Simulation summary

Formula, Symmetry, Case, Theory, Remark, Result, lab value
cubic diamond (carbon), -, [001] axis strained uniaxially by +0.8%, PET-OMat-S (machine-learned potential), -, "average lattice thermal conductivity at 300 K 2134 W/m-K; κL (⊥ c, 300 K) 2123 W/m-K; κL along the c axis at 300 K 2156 W/m-K; isotropic average of the lattice thermal conductivity tensor at 300 K in the absence of isotopic disorder 3031 W/m-K", "unstrained C (diamond, Fd-3m): thermal conductivity 2000 W/(m K) (type I), thermal conductivity 19.5 W/(cm K) (300 K)"
Nb3WAl2C2, "P3m1, trigonal", -, DFT (r2SCAN), -, K0 195 GPa, -
LaIrSi3, I4mm, -, AM05, -, ΔHf -0.93 eV/atom, -
LaCu2, "P6/mmm, hexagonal", -, DFT (LDA), -, density of states within about 0.2 eV of the Fermi energy 0.598 states/eV per atom; mean Fermi velocity ⟨vF⟩ 5.476 10⁵ m/s; G_Hill 20.46 GPa; polycrystalline Young's modulus (Hill) 56.74 GPa; elastic stiffness constant C11 128.6 GPa; elastic stiffness constant C12 96.86 GPa, -
Cs2SnI6, Fm-3m, -, DFT-PBEsol, -, G_Hill 5.36 GPa; polycrystalline Young's modulus (Hill) 13.90 GPa; elastic stiffness constant C11 15.49 GPa; elastic stiffness constant C12 9.31 GPa; elastic stiffness constant C44 7.75 GPa; Poisson's ratio (Hill) 0.296, -
PbTiO3, P4mm, +1.5% biaxial strain in the (001) plane, DFT-PBEsol, -, lowest zone-centre optic mode frequency (negative when imaginary) 55.97 cm-1, -
D022 NbAl3, I4/mmm, -, DFT-PBEsol, -, V/N 15.7 Å^3/atom, -
Hf, Fm-3m, -, MACE-MPA-0 (machine-learned potential), -, V/N 22.2 Å^3/atom, Hf (P63/mmc): volume 22.35 Å³/atom (diffraction)
wurtzite CuI, P63mc, -, revTPSS, doubtful: it includes the strain energy of another functional's geometry, ΔHf -0.06 eV/atom, CuI (F-43m): formation enthalpy -67.8 kJ/mol (298 K)
NiCu2Ag, "P4/mmm, tetragonal", keeping the NiCu2Zn lattice, LDA (VWN), -, total magnetic moment per atom 0.00 μB/atom, -
elpasolite cesium silver antimony chloride, -, at a pressure of 6 GPa, DFT-PBEsol, -, CBM effective mass 0.35 m₀, -
RuCoAl2, "P4/mmm, tetragonal", -, DFT-PBE, -, V/N 12.7 Å^3/atom, -